First-principles data

IrCoGeSi (space group P21), (100) surface, 13.9 Å film | DFT-PBE | calculated band gap: 0.0 eV
CaMgRh₄O₈ (space group F4̄3m) | DFT-PBEsol | E_form: -1.3 eV/atom
Al₂Ga₂PAs₂Sb (space group Cm) | DFT-PBE (remark: doubtful: it includes the strain energy of another functional's geometry) | formation energy referenced to the Cm phases of Ga₄PAs₂Sb and Al₄PAs₂Sb: 11.23 meV atom⁻¹
SrIn₂Al₂ (space group Imm2), (100) facet, thickness t = 4.7 Å | DFT-PBE | average DOS within approximately ±0.2 eV of the Fermi level: 0.643 states/eV per atom
PbMg₂S₃O₁₂ (space group P6₃/m), Vac_Mg⁰ center, 36-atom simulation cell, with respect to the elemental phases | PET-OMat-S (machine-learned potential) | defect formation enthalpy ΔH_f: 8.1 eV
CsCl-type CsAu (space group Pm-3m), (110) surface, 6.2 Å film | DFT-PBEsol | E_vac − E_CBM: 2.1 eV [measured: CsAu (Pm-3m): electron affinity = 1.4 eV]
KSrCl₃ (space group P4/mbm) | DFT-PBE | E_form: -2.3 eV/atom
Sn₃S₂Se₄ (space group C2/m) | PBE+D3(BJ) | hole effective mass (harmonic mean over directions): 0.673 m_e
LaAlO₃ (space group Cmcm) | DFT (r2SCAN) | calculated largest gap near E_F: 5.023 eV | calculated HOMO-LUMO gap: 5.023 eV [measured: LaAlO3 (rhombohedral perovskite, R-3c): band gap = 5.5 eV (single crystal, 300 K, VUV optical absorption)]
CsTlClI (space group P4mm), (110) facet, thickness t = 10.3 Å | DFT (r2SCAN) | E_vac − E_CBM: 1.9 eV
LaBiAl₂O₆ (space group I4̄2m), (100) facet, thickness t = 5.4 Å | DFT (LDA) | IP: 5.3 eV
VSnSSe₃ (space group Cm), isolated sheet, 1-layer | DFT-PBE | average DOS within approximately ±0.2 eV of the Fermi level: 0.457 states/eV per atom | near-E_F spin polarization: 55.88 % | maximum atom-resolved spin moment: 0.914 μB
Ga₆Te₅S, isolated sheet | PET-OMat-S (machine-learned potential) (remark: doubtful: the cell and its end members may not have kept one structure) | mixing enthalpy ΔH_mix with respect to GaS and GaTe in the same 2D structure: 12.78 meV atom⁻¹
zinc blende InP (space group F4̄3m) | DFT-PBE | atomic volume: 26 Å3/atom [measured: volume = 25.03 Å³/atom (diffraction)]
NiSn (space group Pnma), (100) facet, thickness t = 8.8 Å | DFT-PBEsol | work function Φ: 4.5 eV
Zn₄S₃Se (space group P3m1) | hybrid DFT (HSE06) | calculated largest gap near E_F: 3.024 eV | calculated HOMO-LUMO gap: 3.024 eV
NaAlF₄ (space group Cmcm) | DFT (r2SCAN) | atomic volume: 12 Å3/atom [measured: volume = 11.84 Å³/atom (diffraction)]
Mo₂S₃Te (space group P3m1), Vac_S⁰ center (site 3 of 3), supercell of 24 atoms | rev-vdW-DF2 | mean outward NN displacement Δr around the defect: -0.013 angstrom | max. displacement of host atoms: 0.068 angstrom
C (space group Fmmm), B_C center, 1 out of 64 | r²SCAN+rVV10 (remark: doubtful) | energy of substitution: 0.9 eV
orthorhombic PtSi (space group Pnma), (010) surface, 5.4 Å film | DFT-PBEsol | average DOS within approximately ±0.2 eV of the Fermi level: 0.387 states/eV per atom
S-phase MgCuAl₂, (001) facet, thickness t = 7.0 Å | DFT-PBE | average DOS within approximately ±0.2 eV of the Fermi level: 0.402 states/eV per atom
NbSe₂ (space group P6₃/mmc), isolated sheet, 3 layers thick | DFT (LDA) | average DOS within approximately ±0.2 eV of the Fermi level: 0.626 states/eV per atom
Al2S3 (space group R-3c), neutral Al vacancy, 30-atom cell | revPBE (remark: doubtful: the moment doesn't fit the electron count, so bands are partly filled on this k-mesh) | total magnetization of the cell: 1.484 μB | maximum atom-resolved spin moment: 0.291 μB
In₃Al₂GaN₆ (space group Cm), (010) facet, thickness t = 14.9 Å | DFT-PBEsol | E_vac − E_CBM: 4.5 eV